DFT results

Ag2PbHgCl6 [R3]; r2SCAN+rVV10; cell volume per atom: 25.7 Å3/atom
Ba3Pd2Ag7 [R-3m]; r²SCAN; cell volume per atom: 23.3 Å3/atom
Cs3Ru2As3 [P2_1/m]; r2SCAN+rVV10; cell volume per atom: 29.0 Å3/atom
La2Pd4Pt2Ge [I4/mmm]; r²SCAN; cell volume per atom: 19.3 Å3/atom
Ni3Pt5 [P4/mmm]; r²SCAN; cell volume per atom: 13.7 Å3/atom
ZrNbAu [P4/nmm]; r²SCAN; cell volume per atom: 19.2 Å3/atom
LaMgSi [C2/m]; r²SCAN; cell volume per atom: 24.8 Å3/atom
KCuZrTe3 [P2_1/m]; r2SCAN+rVV10; cell volume per atom: 29.6 Å3/atom
C10H10Br2N6O2Zn [P2_1/m]; r2SCAN+rVV10; cell volume per atom: 11.1 Å3/atom
La3Ir3Si7 [Amm2]; r²SCAN; cell volume per atom: 18.9 Å3/atom
Cu2SnTe4 [I-42m]; r2SCAN+rVV10; cell volume per atom: 28.5 Å3/atom
CrCo4Al5 [P4/mmm]; r²SCAN; cell volume per atom: 12.1 Å3/atom
RbBeAsO4 [Pna2_1]; r²SCAN; cell volume per atom: 14.4 Å3/atom
Ca5Ge5Si2 [C2/m]; r²SCAN; cell volume per atom: 23.3 Å3/atom
Co4AuSe8 [F-43m]; r²SCAN; cell volume per atom: 19.6 Å3/atom
AgMg(SO4)2 [C2/m]; r²SCAN; cell volume per atom: 12.3 Å3/atom
SrLaIn6 [P4/mmm]; r²SCAN; cell volume per atom: 27.5 Å3/atom
Co5Pd [Cmmm]; r²SCAN; cell volume per atom: 11.6 Å3/atom
C8H10N2O3 [Cc]; r2SCAN+rVV10; cell volume per atom: 9.1 Å3/atom; vs measured: volume = 10.17 Å³/atom (223 K, diffraction)
Tl5SbSe4Cl2 [Amm2]; r2SCAN+rVV10; cell volume per atom: 32.0 Å3/atom
HfRhIrSn [F-43m]; r²SCAN; cell volume per atom: 17.0 Å3/atom
Au2PuCl6 [C2/c]; r2SCAN+rVV10; cell volume per atom: 27.1 Å3/atom
AgNiIrF6 [P-31c]; r2SCAN+U; cell volume per atom: 14.2 Å3/atom
BaCuHg2F8 [P-1]; r2SCAN+U; cell volume per atom: 15.3 Å3/atom